DFT results

formula, space group, case, functional, result, observed
CsSb2F7, #12, -, r²SCAN, calculated density 4.38 g cm⁻³; E_coh per atom 3.80 eV atom⁻¹, -
PdBi, P213, -, r²SCAN, total magnetic moment per atom 0.00 Bohr magnetons per atom, -
Si2O3ClF, #143, -, optB86b-vdW, calculated E_g^dir 5.74 eV, -
LiCrVF6, P-31c, -, GGA-PBE, heat of formation -2.69 eV atom⁻¹, -
MnMg4O5, #187, -, r²SCAN+U, calculated density 4.00 g cm⁻³; E_compound − E_competing phases 55 meV per atom, -
PdMnAs, #129, -, r²SCAN, max. atomic moment 4.04 Bohr magnetons; μ_0M_s 0.96 T; abs(P(E_F)) 83 %; E(lowest non-FM order) − E(FM) 60.4 meV per magnetic atom, -
spinel Co2TiO4, Fd-3m, "double counting: following, kelvin: 600", PBEsol+DMFT at 600 K, "magnetic-ion character at the poorer band edge in DMFT, set to 0 if gapless or if a wide band determines the gap 19 %", -
TaLa2NaO6, #146, -, DD-r²SCANH with spin-orbit coupling, calculated band gap 6.82 eV, -
La2BaS4, #122, -, HSE, calculated E_g^dir 3.05 eV, -
Al2Si5O13, #5, -, r²SCAN+D4, heat of formation -3.01 eV atom⁻¹, -
Co9Fe8Y2, #166, -, "a learned potential, which relaxed it where DFT didn't", V (MLIP-relaxed) 13.06 A^3/atom; formation energy ΔE_f predicted by a machine-learned interatomic potential (MLIP) for its own relaxed structure -0.104 eV atom⁻¹; MLIP E_hull (MLIP-relaxed structure) 27 meV per atom, -
layered perovskite Ti3La2Li2O10, -, -, GGA-PBEsol, calculated density 5.12 g cm⁻³, -
Ni2MgH6, #191, -, "the learned potential PET-OMATPES, at its own relaxed structure and not DFT's", MLIP-relaxed volume 7.11 A^3/atom; formation energy from a machine learning potential at its own optimized geometries -0.044 eV atom⁻¹; MLIP energy above competing phases (MLIP-relaxed structures) 89 meV per atom, -
Ni5Y, #216, NM calculation, GGA-PBE, shear modulus of elasticity 55 GPa; Young's modulus of elasticity 146 GPa, -
SbCl5·H2O, #1, -, optB86b-vdW, calculated density 2.58 g cm⁻³; E_compound − E_competing phases 104 meV per atom, -
Rh3Te3BrCl2, #12, -, r²SCAN+rVV10, total magnetic moment per atom 0.00 Bohr magnetons per atom, -
MnCuKS2, #66, -, GGA-PBE, volume 20.3 A^3/atom, -
Fe2KRbO4, #82, -, r²SCAN, total magnetic moment per atom 0.00 Bohr magnetons per atom, -
Yb3As2, #148, -, GGA-PBE, total magnetic moment per atom 0.00 Bohr magnetons per atom, -
GdO3H3, #4, compare: structure, RPBE, volume calculated with the RPBE functional 11.04 A^3/atom; formation energy computed using the RPBE functional -1.753 eV atom⁻¹; highest RPBE on-site magnetic moment 6.84 Bohr magnetons, GdO3H3 (P63/m): volume = 9.00 Å³/atom (diffraction)
Al4Mo2ErC, #139, -, r²SCAN, volume 15.8 A^3/atom, -
LaAsSe, #62, -, GGA-PBE, calculated density 6.29 g cm⁻³; E_compound − E_competing phases 32 meV per atom; E_coh per atom 4.80 eV atom⁻¹, -
C3N3Br3, #15, -, r²SCAN+rVV10, calculated density 3.17 g cm⁻³; E_compound − E_competing phases 204 meV per atom; E_coh per atom 4.47 eV atom⁻¹, C3N3Br3 (Pmmn): density = 2.01 g/cm³ (291 K)
AgF2, #61, bands: r2scan, constrained RPA (on r²SCAN's bands without spin), partially screened Coulomb interaction U of the frontier d bands (cRPA) 3.1 eV; cRPA U/W ratio of the frontier d bands 1.80; interionic electron-transfer cost normalised to the hopping-induced spread of the orbitals 1.85, -